DFT results

orthorhombic YbCl2 (Pbca) was studied in DFT (PBE), where its computed bandgap equals 0.78 eV.
alpha-Fe2O3 (R-3c) was studied in optB86b-vdW, where its elastic stiffness coefficient c33 equals 270 GPa, its elastic stiffness coefficient c44 equals 70.3 GPa and its elastic stiffness coefficient c66 equals 78.3 GPa. In the lab, it shows a C33 of 299.2 GPa (single crystal, 298 K, ultrasonic), a C44 of 85.69 GPa (hematite, single crystal, 298 K) and a C66 of 93.5 GPa (hematite, single crystal).